First-principles data

Measurements on SbAs (R-3m) find a volume of 25.35 Å³/atom (diffraction). We ran rev-vdW-DF2 on antimony arsenide [Imm2, orthorhombic] and found that its cell volume per atom is 26 Å3/atom.
We ran MACE-MPA-0 (machine-learned potential) on Sc2Pt2Ga [Immm, orthorhombic] and found that its cell volume per atom is 19 Å3/atom.